PBEsol+DMFT gives TiFe$_2$Co$_2$Au (Imm2, orthorhombic) (under biaxial strain of +2% in the (001) plane) a largest long-lived d-shell local moment in the paramagnetic state of 1.957 μB and a largest equal-time local magnetic moment of any d shell of 2.425 μB. r2SCAN+D4 gives Cu$_3$PS$_4$ (Pmn2$_1$, orthorhombic) a mean high-frequency relative permittivity of 8.653 and an isotropically averaged refractive index n(λ → ∞) of 2.942. DFT-HSE06 gives chalcopyrite CuInS2 (I-42d) (remark: without LO-TO splitting) a highest-frequency Γ mode without LO–TO splitting of 327 cm⁻¹. When it is measured, the highest zone-centre phonon is 328 cm⁻¹ (infrared spectroscopy). MACE-MPA-0+D3(BJ) (machine-learned potential) predicts that MgZn$_5$Se$_6$ (P3m1, trigonal) has a c$_{44}$ of 19.02 GPa, a polycrystalline Poisson's ratio ν (Hill average) of 0.335, a longitudinal wave speed c$_L$ in a polycrystal of 4.381 km s⁻¹, a transverse sound velocity v$_t$ of the polycrystalline aggregate of 2.182 km s⁻¹ and an elastic-constant Debye temperature T$_D$ of 254.7 K.